Calculated properties

SiGeO4(010) surface in Cmmm, 12.4 Å slab / PBE / ionization energy: 7.79 eV
MgCdZn4O6(010) surface in Cm, 5.0 Å slab / PBE / ionization energy: 6.38 eV
InGaSeTe in P3m1, two-dimensional structure, thickness of 3 layers / PBE+D3(BJ) (remark: doubtful) / ionization energy: 5.05 eV
Ge3Si(11-20) surface in R3m, H-terminated 10.0 Å slab / PBEsol / ionization energy: 4.35 eV
YInTeSe(11-20) surface in R3m, 6.3 Å slab / LDA / ionization energy: 4.47 eV
alpha-V2O5(010) surface, 17.3 Å slab / PBE+U / ionization energy: 6.34 eV
cubic ScN(001) surface, 15.8 Å slab / LAK / ionization energy: 3.85 eV
double perovskite LiLa2RuO6(010) surface, 5.8 Å slab / PBE (remark: not the ground state) / ionization energy: 4.82 eV
α-SnO in P4/nmm, sheet, 5 layers / LDA / ionization energy: 4.45 eV; vs lab value: SnO (P4/nmm): ionisation energy 4.65 eV (film, p-type, measured in air, photoelectron spectroscopy in air)
GeSnSTe in Amm2, two-dimensional structure, thickness of 2 layers / HSE06 (remark: doubtful) / ionization energy: 4.52 eV
ZnHgSSe(11-20) surface in P3m1, 6.2 Å slab / PBE / ionization energy: 5.90 eV
cubic AlSb(110) surface, 13.1 Å slab / r2SCAN / ionization energy: 5.08 eV; vs lab value: ionisation energy 5.22 eV ((110) face)
SrSnS3(010) surface in Pnma, 3.9 Å slab / r2SCAN / ionization energy: 6.79 eV
CuPt-ordered GaAlAs2(11-20) surface, 8.0 Å slab / HSE06 / ionization energy: 5.58 eV
CsTlClI(110) surface in P4mm, 14.1 Å slab / PBEsol / ionization energy: 4.96 eV
NaSi2N3 in Cmc21, (110) surface, 4.8 Å film / revTPSS / ionization energy: 4.20 eV
MgHgZn3S5(11-20) surface in R3m, 3.9 Å slab / PBE+D3 / ionization energy: 6.00 eV
Hg4ZnS5 in R3m, (11-20) surface, 8.3 Å film / PBE / ionization energy: 5.73 eV
γ-TaNO(110) surface, 3.7 Å slab / PBEsol / ionization energy: 6.40 eV
GeSb2S2Te2 in R3m, two-dimensional structure, thickness of 2 layers / LDA (remark: doubtful) / ionization energy: 5.29 eV
CdO(001) surface in Fm-3m, 11.8 Å slab / HSE06 / ionization energy: 5.69 eV
InGa2N3 in Imm2, (010) surface, 5.0 Å film / rev-vdW-DF2 / ionization energy: 6.04 eV
karrooite (MgTi2O5) in Cmcm, (001) surface, 10.1 Å film / r2SCAN+rVV10 / ionization energy: 6.44 eV
WMoO4 in Cm, two-dimensional structure, layer count 1 / PBE / ionization energy: 6.66 eV
BN, sheet / PBEsol / ionization energy: 5.89 eV
Li2AgSb in Cmcm, (100) surface, 8.1 Å film / revPBE+D3(BJ) / ionization energy: 3.32 eV
Mg2SO(110) surface in P4/mmm, 19.4 Å slab / PBE0@PBE / ionization energy: 6.97 eV
B1 AlN(110) surface, 7.2 Å slab / SCAN / ionization energy: 4.68 eV; vs lab value: AlN (P63mc): ionisation energy 9.5 eV (air-exposed epitaxial film, unchanged after sputter and anneal, synchrotron ARUPS)
4H-SiC in P63mc, (10-10) surface, 10.7 Å film, hydrogen-capped / HSE03 / ionization energy: 5.49 eV
CdZnSSe(11-20) surface in P3m1, 4.1 Å slab / PBEsol / ionization energy: 6.16 eV
YScIn2N4(010) surface in Cm, 8.3 Å slab / PBE / ionization energy: 3.88 eV
beta-Ge3N4 in P63/m, (0001) surface, 7.7 Å film / PBE0@PBE / ionization energy: 7.20 eV